Simulation summary

r2SCAN+rVV10 predicts that ZrV₂Se₄ [C2/m, no. 12] has a mean atomic volume of 21 Å³/atom.
PBEsol predicts that ErIrP [Pnma, no. 62] has a mean atomic volume of 16 Å³/atom.
r2SCAN+rVV10 predicts that HgCdTeSe [Cc, no. 9] has a mean atomic volume of 32 Å³/atom.
r2SCAN gives W₂Mo₃C [P4₁32, no. 213] (no spin) a mean atomic volume of 14 Å³/atom.
r2SCAN+rVV10 gives NiVTe₂ [Pmna, no. 53] a mean atomic volume of 22 Å³/atom.
r2SCAN+rVV10 gives SrZr4Se8 [R-3m] a mean atomic volume of 28 Å³/atom.
r2SCAN gives Cu2In2Se3S [C2] a mean atomic volume of 24 Å³/atom.
r2SCAN gives BaCu2S2 [P-3m1] a mean atomic volume of 20 Å³/atom. Measurements on BaCu2S2 (Pnma) find a volume of 19.67 Å³/atom (diffraction).
r2SCAN gives Zr₃ON [R3c, no. 161] (no spin) a mean atomic volume of 14 Å³/atom.
HSE06 predicts that cadmium diarsenide (CdAs₂) [P4₁2₁2, no. 92] has a mean atomic volume of 28 Å³/atom.
r2SCAN+rVV10 predicts that Bi₂GeO₅ [Cmc2₁, no. 36] has a mean atomic volume of 14 Å³/atom. As measured, it has a volume of 14.46 Å³/atom (diffraction).
r2SCAN+U predicts that TiV₃O₉ [C2/m, no. 12] has a mean atomic volume of 12 Å³/atom.